Simulation summary

| compound | symmetry | case | functional | remark | result | observed |
|---|---|---|---|---|---|---|
| As6 Ga2 In4 Sr3 | P2/m | (110) slab | r²SCAN | - | γ_surf 0.59 J/m^2 | - |
| Al1 As3 Cd1 Si1 | Cc | (101) slab | r²SCAN | - | γ_surf 0.71 J/m^2 | - |
| Cr2 Ge1 O11 Ti3 | P-1 | - | HSE06, on the structure from r²SCAN+U, of the electrons alone, at long wavelengths | - | optical index n 2.279; birefringence δ 0.162 | - |
| Bi6 Ca1 S4 | P-3m1 | - | r²SCAN | - | shear modulus G 13 GPa; modulus of elasticity 33 GPa | - |
| FeCrO2(OH)2 | R3m | - | HSE06 | - | calculated band gap Eg 3.31 eV | - |
| MoTeO6 | R-3 | - | r²SCAN | - | calculated minimum vertical gap between the valence and conduction bands 2.49 eV | - |
| Mg1 O3 Pd1 | R-3 | gap: G0W0, wavelength: 193, thickness: 500 | r²SCAN with independent particles and G0W0's gap, at long wavelengths | - | static refractive index in the independent-particle approximation 2.53; Δn(ω→0) in the IPA 0.076 | - |
| Bi6 Po1 Te2 | P-3m1 | - | r²SCAN+D4 | - | net magnetic moment μ 0.00 Bohr magnetons per atom | - |
| Sr2Fe2O5 | Pbam | temperature: 300 | r²SCAN | - | proportion of heat-carrying phonon scattering due to four-phonon interactions in an r2SCAN BTE calculation at 300 K 6.5 %; phonon mean-free-path at a normalised accumulated thermal conductivity of 0.5 at 300 K (Peierls–Boltzmann equation, r²SCAN) 15.6 nm | - |
| AgAlSi2As4 | I-4 | temperature: 300, grain: 50 | r²SCAN | - | c-axis lattice thermal conductivity at 300 K from the Boltzmann transport equation with r2SCAN 9.65 W/(m K); proportion of κ_lat remaining with grain-boundary scattering in 50 nm grains at 300 K (r²SCAN meta-GGA) 33 % | - |
| C2 Ga6 Ta9 W1 | P312 | - | r²SCAN | - | K0 215 GPa | - |
| Cs3 Ni1 O3 | P-1 | temperature: 300 | Boltzmann equation in r²SCAN+U | - | average frequency-normalised phonon broadening at 300 K from r2SCAN+U Boltzmann transport calculations 7.60 %; relative contribution of phonon coherences to the lattice thermal conductivity at 300 K (BTE, r2SCAN+U) 37.00 % | - |
| As1 Na1 P2 S6 | P1 | - | G0W0 with the Bethe-Salpeter equation (from r²SCAN) | estimated for the indirect exciton, with the direct one at 2.87 eV | calculated G0W0+BSE optical gap 2.40 eV | - |
| Ni1 Sc1 | Pm-3m | (221) slab, without spin polarization | r²SCAN | - | work function 3.37 eV | - |
| Al1 As4 Ga3 | I-42m | - | DD-r²SCANH with spin-orbit coupling | - | bandgap difference (lowest direct − fundamental, DD-r2SCANH) 0.00 eV | - |
| Br8 Pb1 Tl6 | R-3 | - | r²SCAN+rVV10 | - | calculated band gap Eg 3.22 eV | - |
| Ga2 Mg1 O4 Se2 W1 | P3m1 | - | r²SCAN+rVV10 | - | net magnetic moment μ 0.00 Bohr magnetons per atom | - |
| Cd1 O3 Ti1 | R3c | - | r²SCAN | - | calculated minimum vertical gap between the valence and conduction bands 3.08 eV | Cd1 O3 Ti1 (Pnma): band gap = 2.8 eV (powder, diffuse reflectance) |
| NaGaSb4 | F222 | - | r²SCAN+rVV10 with independent particles and G0W0's gap | - | polarization anisotropy of the absorption onset 0.22 eV; electronic contribution to the relative permittivity at the independent-particle level 14.69; photovoltaic efficiency limit for an absorber thickness of 30 nm 14.6 %; linear absorption coefficient at a wavelength of 589 nm 44.10 per μm | - |
| CdAl2O4 | Pnma | - | r²SCAN | - | volumetric mass density 5.82 g/cm³; ΔE vs. competing phases 49 meV per atom; cohesive energy per atom 5.48 eV atom⁻¹ | - |
| B4 Mg1 N2 O1 Sc4 | R-3m | without spin polarization | r²SCAN | - | V/N 10.9 Å^3/atom | - |
| Ca3 Ge1 Se4 | P4/mmm | - | r²SCAN+rVV10 | - | formation energy -1.77 eV atom⁻¹ | - |
| Bi6 O12 Pb1 | P-1 | - | r²SCAN | - | K0 73 GPa | - |
| Al1 Cd1 Na1 S4 Sr1 | Pc | (010) slab | r²SCAN | - | IP 5.26 eV | - |